W4GeC (#13) was studied in r²SCAN, where its enthalpy of formation equals 0.4 eV/atom. Within r2SCAN+SOC, Ag7Cd (#69) is found to have an enthalpy of formation of 0.0 eV/atom. Within PET-OMat-S (machine-learned potential), NaLa2TlTe4 (#10) is found to have an enthalpy of formation of -1.3 eV/atom. Within r2SCAN+D3(BJ), Bi8Te3 (#166) is found to have an enthalpy of formation of -0.1 eV/atom. Within GGA-PBEsol, PdCoAuIn (#47) is found to have an enthalpy of formation of -0.1 eV/atom. Co2PtAl4 (#44) was studied in GGA-PBEsol, where its enthalpy of formation equals -0.4 eV/atom. Pd8CuAuIn6 (#139) was studied in LDA (remark: doubtful: it includes the strain energy of another functional's geometry), where its enthalpy of formation equals -0.4 eV/atom. Within LDA, HfMoNb (P4/nmm) (remark: doubtful: it includes the strain energy of another functional's geometry) is found to have an enthalpy of formation of 0.0 eV/atom. Within GGA-PBEsol, Zn2CdS3 (#36) is found to have an enthalpy of formation of -0.7 eV/atom. Within r²SCAN, Pd2AuCoSn4 (#164) is found to have an enthalpy of formation of -0.2 eV/atom. C4H7BrINS2 (#9) was studied in HSE06, where its enthalpy of formation equals -0.2 eV/atom. Within SCAN, GeGaBiSe (#156) (remark: doubtful: it includes the strain energy of another functional's geometry) is found to have an enthalpy of formation of -0.2 eV/atom. C3H5NS2 (#2) was studied in LDA (remark: doubtful: it includes the strain energy of another functional's geometry), where its enthalpy of formation equals -0.2 eV/atom. Within PET-OMat-S (machine-learned potential), V9Nb4 (R-3m) is found to have an enthalpy of formation of 0.0 eV/atom. Within GGA-PBEsol, Mo2TiN (#194) is found to have an enthalpy of formation of -0.2 eV/atom. ScMn2Al4 (#139) was studied in GGA-PBEsol, where its enthalpy of formation equals -0.3 eV/atom. Within mBEEF, HfZrTaNbSn2 (#39) (remark: doubtful: it includes the strain energy of another functional's geometry) is found to have an enthalpy of formation of -0.4 eV/atom. Within r2SCAN+rVV10, CoPt3 (Pm-3m) (remark: doubtful: it includes the strain energy of another functional's geometry) is found to have an enthalpy of formation of -0.1 eV/atom. TiFeSb (#186) was studied in SCAN+rVV10 (remark: doubtful), where its enthalpy of formation equals -0.3 eV/atom. Within r²SCAN, CeCu3B2 (#191) is found to have an enthalpy of formation of 0.1 eV/atom. Within rev-vdW-DF2, ScAsSeTe2 (#166) is found to have an enthalpy of formation of -0.7 eV/atom. TiSn3SSe7 (#156) was studied in r2SCAN+D3(BJ), where its enthalpy of formation equals -0.7 eV/atom. Within PET-OMat-S (machine-learned potential), Rh6Cu3AlIn2 (C2/m) is found to have an enthalpy of formation of -0.2 eV/atom. HfPd9Si2 (#123) was studied in r²SCAN, where its enthalpy of formation equals -0.6 eV/atom. Within GGA-PBEsol, CsPbSb (P63mc) is found to have an enthalpy of formation of -0.3 eV/atom. Within OFR2, LiHg2AlSe4 (#121) (remark: doubtful: it includes the strain energy of another functional's geometry) is found to have an enthalpy of formation of -0.7 eV/atom. Within r²SCAN, YTaBi2O8 (Immm) is found to have an enthalpy of formation of -2.2 eV/atom. Ti3Ta7 (#12) was studied in PET-MAD-S 1.6 (machine-learned potential), where its enthalpy of formation equals 0.0 eV/atom. GeSnC (#109) was studied in PET-MAD-S 1.6 (machine-learned potential), where its enthalpy of formation equals 0.7 eV/atom. Within optPBE-vdW, MgAl2PbO6 (#146) is found to have an enthalpy of formation of -2.5 eV/atom. Within optB88-vdW, CaYPd2As2 (#164) is found to have an enthalpy of formation of -1.1 eV/atom. CaZrO3 (#127) was studied in LDA, where its enthalpy of formation equals -3.6 eV/atom. In the lab, CaZrO3 (Pnma) shows a formation enthalpy of -1767 kJ/mol (298 K, Kubaschewski's thermochemical tables).